- NiWTi2Si4 in No. 6: DFT (PBEsol) shortest Ni nearest-neighbour distance 2.283 angstrom, distance from Ni to its farthest first-shell neighbor 2.855 angstrom
- CsCl-type YMg: r2SCAN meta-GGA atomic volume 27.7 Å^3/atom; vs measured: volume = 27.20 Å³/atom (diffraction)
- ordered Si2.5Ge0.5P4 in No. 6: PET-OMAD-S (machine-learned potential) (remark: without LO-TO splitting) highest-frequency Γ mode without LO–TO splitting 544 cm⁻¹
- RbP3C5 in Amm2: DFT (PBEsol) mass per unit volume 2.315 g/cm³, average nearest-neighbour interatomic distance 1.747 angstrom, lattice parameter along the a axis 5.840 angstrom, unit cell dimension b 5.437 angstrom, unit-cell edge length c 10.77 angstrom, avg. NN distance at the P site (3 neighbors) 1.920 angstrom